Calculated properties

Rb₅Na₇Lu₄F₂₄ in P2, No. 3 / r²SCAN (remark: without LO-TO splitting) / top optical phonon: 487 cm-1
KVO3 in P4mm / r2SCAN+rVV10 (remark: without LO-TO splitting) / top optical phonon: 937 cm-1
LiAu(OH)2 in Pccm / r2SCAN+D4 (remark: without LO-TO splitting) / top optical phonon: 3733 cm-1
SrHfO3 in Pnma / r²SCAN (remark: without LO-TO splitting) / top optical phonon: 813 cm-1
Li₃Lu(BO₃)₂ in P3̄, No. 147 / r²SCAN (remark: without LO-TO splitting) / top optical phonon: 1241 cm-1
ZrSnF₆ in Fm3̄m, No. 225 / r²SCAN (remark: without LO-TO splitting) / top optical phonon: 605 cm-1
cubic hafnium molybdate in P2₁3, No. 198 / r²SCAN (remark: without LO-TO splitting) / top optical phonon: 1022 cm-1
demicheleite-(I) (bismuth sulfoiodide) / r2SCAN+rVV10 (remark: without LO-TO splitting) / top optical phonon: 295 cm-1; vs experiment: BiSI (orthorhombic paraelectric, Pnma): highest zone-centre phonon = 285 cm⁻¹ (film, Raman)
Cs₃LuF₆ in Fm3̄m, No. 225 / r²SCAN (remark: without LO-TO splitting) / top optical phonon: 506 cm-1
Rb2PtTe2 in Immm / r2SCAN+rVV10 (remark: without LO-TO splitting) / top optical phonon: 181 cm-1
Na₄SrAs₂ in R3̄m, No. 166 / r2SCAN+rVV10 (remark: without LO-TO splitting) / top optical phonon: 234 cm-1
HgPt₄S₅ in P2/c, No. 13 / r2SCAN+rVV10 (remark: without LO-TO splitting) / top optical phonon: 468 cm-1
Na4Al3Si3O12I in P-43n / r²SCAN (remark: without LO-TO splitting) / top optical phonon: 1095 cm-1
Th₂Te₄O₁₁Cl₂ in P1̄, No. 2 / r2SCAN+rVV10 (remark: without LO-TO splitting) / top optical phonon: 856 cm-1
Li₂ZnSe₂ in P2/m, No. 10 / r²SCAN (remark: without LO-TO splitting) / top optical phonon: 385 cm-1
chalcopyrite copper aluminum disulfide / GGA-PBEsol (remark: without LO-TO splitting) / top optical phonon: 436 cm-1; vs experiment: highest zone-centre phonon = 446 cm⁻¹ (single crystal, 300 K, Raman scattering)
Li₂BrO₂(ClO₂) in Cm, No. 8 / r2SCAN+rVV10 (remark: without LO-TO splitting) / top optical phonon: 873 cm-1
Tl₂I₃Br in I4mm, No. 107 / r2SCAN+rVV10 (remark: without LO-TO splitting) / top optical phonon: 169 cm-1
Ti₂O₃(C₂O₄) in P1̄, No. 2 / r2SCAN+D4 (remark: without LO-TO splitting) / top optical phonon: 1594 cm-1
Sr₂AuAs in Fm3̄m, No. 225 / r²SCAN (remark: without LO-TO splitting) / top optical phonon: 126 cm-1
ferruccite (sodium tetrafluoroborate) / GGA-PBEsol (remark: without LO-TO splitting) / top optical phonon: 1084 cm-1
Th(CN2)2 in P4/mmm / r²SCAN (remark: without LO-TO splitting) / top optical phonon: 2088 cm-1
Cs₃BaF₅ in P6̄m2, No. 187 / r²SCAN (remark: without LO-TO splitting) / top optical phonon: 336 cm-1
potassium tetrafluoroaluminate in Cmcm, No. 63 / r2SCAN+rVV10 (remark: without LO-TO splitting) / top optical phonon: 699 cm-1